First-principles data

Formula; Space group; System; Theory; Remark; Result; expt.
In7As3PSb3; P1; -; PBE; -; formation energy -0.17 eV/atom; -
HfTaNbSi3; I4mm; -; SevenNet-l3i5 (machine-learned potential); without LO-TO splitting; highest zone-center phonon frequency 424 cm-1; -
tetragonal CoAl3; P4/mmm; -; r2SCAN; -; volume 13.7 Å³/atom; -
wurtzite AlSb; -; -; PBEsol; -; volume 29.3 Å³/atom; AlSb (F-43m): volume 28.86 Å³/atom (diffraction)
Cu3Au-type PtCu3; -; -; PBE; -; "density 12.29 g/cm³; mean distance to the nearest neighbour 2.641 Å; lattice constant a 3.735 Å; mean distance from the Pt site to its 12 nearest neighbours 2.641 Å"; a = 3.682 Å (ordered Cu3Au type)
ZrCo6Ge3Si3; P-6m2; +1.6% biaxial strain in the (0001) plane; SevenNet-0 (machine-learned potential); -; volume 13.1 Å³/atom; -
SnV2S6; -; 2D sheet, with the lattice vectors of SnPt2S6; PBE; -; net magnetic moment 0.21 μB/atom; -
rhombohedral Ga4AlP2Sb3; R3m; -; PET-OMat-S (machine-learned potential); -; bulk modulus 53 GPa; -
delta′-NbN; P63/mmc; -; LDA; -; elastic Debye temperature 766.4 K; NbN (hexagonal epsilon-NbN, P63/mmc): Debye temperature 738 K (ceramic, 300 K, from elastic constants, ultrasonic interferometry)
InB5As6; Amm2; at 1.5 GPa; rev-vdW-DF2; -; volume 18.9 Å³/atom; -
rhombohedral AlGaCO; R3m; 20 GPa; RPBE; -; volume 11.0 Å³/atom; -
tetragonal Mn2PdZn; P4/mmm; -; PBE; -; "lattice constant a 3.164 Å; lattice constant c 5.825 Å; density 8.021 g/cm³; mean distance to the nearest neighbour 2.663 Å"; -
orthorhombic La3NiSnO8; Cmcm; -; r2SCAN; -; net magnetic moment 0.08 μB/atom; -
FePdNi2; R3m; -3% uniaxial strain along [0001]; PBEsol; -; "density of states within about 0.2 eV of the Fermi level 1.223 states/eV per atom; mean Fermi velocity 2.567 10⁵ m/s; spin polarisation near the Fermi level -67.39 %; largest spin moment on one atom 2.683 μB; energy relative to the unstrained cell 11.30 meV/atom; uniaxial stress, positive in tension -9.905 GPa"; -
tetragonal Ga2MoO6; P4_2/mnm; -; r2SCAN; -; formation energy -2.01 eV/atom; -
HfVSi; F-43m; -; PET-OMat-S (machine-learned potential); -; lowest optical phonon at the zone centre (negative if imaginary) 153.3 cm⁻¹; -
Al2PAs; P3m1; -; GW (G0W0@PBE); -; computed smallest direct gap 2.587 eV; -
orthorhombic VNbS4; Cmmm; +3% biaxial strain in (001), no Poisson relaxation; PBE; -; computed band gap 0.00 eV; -
tetragonal AgInV2O6; P4/mmm; 4 GPa; PBE; doubtful; largest spin moment on one atom 0.263 μB; -
SnSi7C8; Pm; -; r2SCAN; -; mean electron effective mass 0.35 m_e; -
rhombohedral Zr2Te3; R-3; uniaxial strain ε = +1.5% along [0001]; MACE-MPA-0 (machine-learned potential); -; volume 28.8 Å³/atom; -
Ru; -; biaxial ε∥ = +3%, (10-10) plane; PBE; without LO-TO splitting; highest zone-center phonon frequency 200 cm-1; -
monoclinic TaAsO; P2_1/c; -; SCAN; -; density of states within about 0.4 eV of the Fermi level 0.337 states/eV per atom; -
trigonal W2MoCrN4; P-3m1; uniaxially strained by +1.5% along [11-20], zero transverse strain; LDA; doubtful; "density of states within about 0.2 eV of the Fermi level 0.455 states/eV per atom; energy relative to the unstrained cell 4.681 meV/atom; uniaxial stress, positive in tension 10.16 GPa"; -
chloromagnesite (MgCl2); -; -; PBE+D3(BJ); -; "lattice constant a 3.617 Å; lattice constant c 17.57 Å; density 2.382 g/cm³; mean distance to the nearest neighbour 2.501 Å"; a = 3.636, c = 17.666 Å (chloromagnesite), density 2320 kg/m³ (hexagonal, 298 K)
Pd; Fm-3m; at 3 GPa; r2SCAN; -; "lattice constant a 3.891 Å; density 11.99 g/cm³; mean distance to the nearest neighbour 2.752 Å; shortest distance from Pd to its first shell of neighbours 2.752 Å; longest distance from Pd to its first shell of neighbours 2.752 Å; change in volume -1.535 %"; Pd (cubic, Fm-3m) at ambient pressure: a = 3.89 Å, density 12.02 g/cm³ (293 K)
rocksalt MoN; -; with the lattice vectors of TiN; PBE; -; "density of states at the Fermi level 0.802 states/eV per atom; mean Fermi velocity 6.371 10⁵ m/s"; -
HfZr2TiO8; I-4; -; r2SCAN; -; "lattice constant a 5.028 Å; lattice constant c 10.44 Å; density 6.758 g/cm³; mean distance to the nearest neighbour 1.973 Å; shortest distance from O to its first shell of neighbours 1.856 Å; longest distance from O to its first shell of neighbours 2.216 Å"; -
monoclinic WMo2N3; Cm; -; LAK; doubtful: it includes the strain energy of another functional's geometry; energy relative to the C2/m order with 50% unlike pairs 0.634 meV/atom; -
GeC7; P-43m; -; r2SCAN; -; hole mass (harmonic mean over directions) 0.331 m_e; -
trigonal CsAu3O2; P-3m1; biaxial ε∥ = -1.5%, (10-10) plane; PBE; -; volume 28.5 Å³/atom; -
anatase-type SnO2; I4_1/amd; -; PBEsol; -; bulk modulus 152 GPa; SnO2 (cassiterite, P42/mnm): bulk modulus 200 GPa (isothermal)